HSE06@PBE run on hexagonal Rb3Sb [P63/mmc, No. 194], at the lattice parameters of K3Sb finished: calculated band gap = 0.82 eV; vs expt.: Rb3Sb (cubic): band gap = 1.0 eV (p-type)
r²SCAN run on tetragonal AlCo2Ta [P4/mmm, No. 123] finished: density of states within about 0.2 eV of the Fermi level = 0.618 states/eV per atom, mean Fermi velocity = 4.242 10⁵ m/s, shear modulus (Hill average) = 105.4 GPa, Young's modulus (Hill average) = 272.4 GPa, elastic constant C11 = 343.2 GPa, elastic constant C12 = 164.2 GPa
GGA-PBE run on β-AgI [P63mc] finished: calculated band gap = 1.37 eV; vs expt.: band gap = 2.8 eV (wurtzite, 300 K)
PBE+D3(BJ) run on rock-salt CdO, +0.75% equibiaxial strain in (111) (remark: doubtful) finished: density of states within about 0.2 eV of the Fermi level = 0.045 states/eV per atom
GGA-PBEsol run on cubic Rb2S, +1.6% equibiaxial strain in (001) finished: density = 2.957 g/cm³, mean distance to the nearest neighbour = 3.333 Å, shortest distance from S to its first shell of neighbours = 3.333 Å, longest distance from S to its first shell of neighbours = 3.333 Å, strain normal to the (001) plane = -1.108 %; vs expt.: unstrained Rb2S (Fm-3m): density = 2912 kg/m³ (298 K)
BLYP run on tetragonal InCuNi [I4mm, No. 107] finished: density of states within about 0.2 eV of the Fermi level = 0.516 states/eV per atom, mean Fermi velocity = 6.821 10⁵ m/s
GGA-PBEsol run on tetragonal TiZr2HfN4 [I-4m2, No. 119] finished: lattice constant a = 4.475 Å, lattice constant c = 8.914 Å, density = 8.650 g/cm³, mean distance to the nearest neighbour = 2.204 Å
PET-OMat-S (machine-learned potential) run on rhombohedral ordered AlP0.5As0.5 [R-3m, No. 166] (remark: without LO-TO splitting) finished: highest zone-center phonon = 299 cm⁻¹
GGA-PBEsol run on tetragonal Al3NiCoPt [P4mm, No. 99] finished: elastic constant C33 = 226.0 GPa, elastic constant C44 = 116.0 GPa, Drude plasma energy (mean over directions) = 5.138 eV, Drude plasma energy (in the basal plane) = 5.055 eV, Drude plasma energy (along c) = 5.298 eV, resistivity times mean free path, ρλ (mean over directions) = 12.02 10⁻¹⁶ Ω m²
GGA-PBEsol run on zincite (ZnO), uniaxial strain ε = +1.5% along [0001] finished: calculated smallest direct gap = 0.686 eV; vs expt.: unstrained ZnO (wurtzite, P63mc): band gap = 3.2 eV
GGA-PBEsol run on tetragonal LaC2 [I4/mmm, No. 139], +1% equibiaxial strain in (001) finished: calculated band gap = 0.00 eV; vs expt.: unstrained LaC2 (tI6 (CaC2 type), I4/mmm): band gap = 0 eV (a metal, no gap)
r2SCAN+SOC run on tetragonal Al2RuNb [I-4m2, No. 119] finished: formation energy = -0.41 eV per atom
GGA-PBEsol run on cubic CaF2 [Fm-3m, No. 225], at 20 gigapascals finished: volume = 11.4 Å³ per atom; vs expt.: CaF2 (Fm-3m) at ambient pressure: volume = 13.59 Å³/atom (diffraction)
AM05 run on cubic K4HI3 [Pm-3m, No. 221] finished: formation energy = -1.29 eV per atom
PET-OMat-S (machine-learned potential) run on tetragonal AlGa2PSb2 [I-4m2, No. 119] finished: volume = 26.9 Å³ per atom
LDA run on GaBP2 [P-4m2] (remark: doubtful: the gap is so narrow that the bands may be inverted) finished: hole mass (harmonic mean over directions) = 0.238 m_e
PET-OMAD-S (machine-learned potential) run on α-KHF2, at 8 gigapascals finished: elastic constant C44 = 7.90 GPa, Poisson's ratio (Hill average) = 0.400, longitudinal speed of sound in a polycrystal = 5.370 km/s, transverse speed of sound in a polycrystal = 2.196 km/s, elastic Debye temperature = 331.0 K
GGA-PBEsol run on trigonal WZrN [P3m1, No. 156], at the lattice parameters of ZrWC finished: phonon-limited resistivity at 300 K = 24.2 μΩ cm
GGA-PBE run on Ba4SeO3 [Pm-3m] finished: formation energy = -2.16 eV per atom
PBE+rVV10L run on rock-salt LaP [Fm-3m] (remark: without LO-TO splitting) finished: highest zone-center phonon = 161 cm⁻¹
r2SCAN+D3(BJ)-ATM run on trigonal WHfCN [P3m1, No. 156] finished: density of states within about 0.2 eV of the Fermi level = 0.368 states/eV per atom, mean Fermi velocity = 3.642 10⁵ m/s
GGA-PBEsol run on NaInS2 [R-3m] finished: volume = 20.7 Å³ per atom; vs expt.: volume = 20.76 Å³/atom (diffraction)
EAM (force field) run on CsCl-type MgPd [Pm-3m] finished: volume = 17.9 Å³ per atom; vs expt.: volume = 15.19 Å³/atom (diffraction)
GGA-PBEsol run on cubic NaPF6 [Fm-3m, No. 225], +3% equibiaxial strain in (001) finished: calculated smallest direct gap = 7.002 eV